Crystal; Space group; System; experiment; Functional; Remark; Volume [A^3/atom]
B6P2AsSb3; P3m1, no. 156; -; -; r²SCAN; -; 15.2
Li3TaO4 (lithium orthotantalate); C2/m, no. 12; (001) plane strained biaxially by -3%; unstrained Li3TaO4 (C2/c): volume 9.39 Å³/atom (diffraction); r²SCAN; -; 8.9
RbInO2 (rubidium indium oxide); R-3m, no. 166; -; -; WC; -; 15.3
CaGe2O5; P-1, no. 2; (100) plane strained biaxially by -1%; unstrained CaGe2O5 (P-1): volume 11.35 Å³/atom (diffraction); HSE06; -; 11.3
InGaAl2N4 (indium gallium aluminum nitride); C2/m, no. 12; pressurized to 5 GPa; -; PBEsol; -; 9.5
Au3VTe4 (gold vanadium telluride); P-43m, no. 215; -; -; HISS; -; 31.2
intermetallic CuPd2In3; P4/mmm, no. 123; -; -; rVV10; -; 18.4
chalcopyrite magnesium germanium phosphide; -; -; -; vdW-DF-cx; -; 22.7
Ba2MgInAu4Zn4; C2/m, no. 12; -; -; r²SCAN; -; 22.8
AgCuGa2S2Te2; C2, no. 5; -; -; HSE06; -; 24.5
AgTeO3; P2_1/m, no. 11; -; -; r²SCAN; -; 13.8
intermetallic Mo2Ru4AgAl; R-3m, no. 166; -; -; MACE-MPA-0 (machine-learned potential); -; 14.7
Sc6Se5S; P-62m, no. 189; -; -; r2SCAN-L; -; 20.2
TiTaV2Ge2 (titanium tantalum vanadium germanide); P4mm, no. 99; -; -; SG4; -; 14.8
Mg2PbSiBi4; I-4, no. 82; -; -; PBEsol; -; 35.7
Eu2PdPtGe6 (europium palladium platinum germanide); Amm2, no. 38; -; -; PBEsol; -; 19.6
NbVW2; Fm-3m; -; -; mBEEF; -; 15.3
AgCu2VSe4; P-42m; -; -; PET-MAD-S 1.6 (machine-learned potential); -; 24.3
LaRh2NiB (lanthanum rhodium nickel boride); P4/mmm, no. 123; -; -; r2SCAN-L; -; 15.1
Ti2CuPd5; I4/mmm; -; -; r²SCAN; -; 14.5
RbNaMgO2 (rubidium sodium magnesium oxide); C2/c, no. 15; pressurized to 20 GPa; -; PBEsol; -; 12.7
As4SeS3Cl4; Cm; -; -; SevenNet-0+D3(BJ) (machine-learned potential); doubtful: it relaxed to a cell whose proportions differ from the given one's by over 8%; 23.7
VIr; Pmma; -; VIr (P4/mmm): volume 13.79 Å³/atom (diffraction); PBEsol; -; 13.5
Hf2Au3Li; P4mm; -; -; r²SCAN; -; 18.0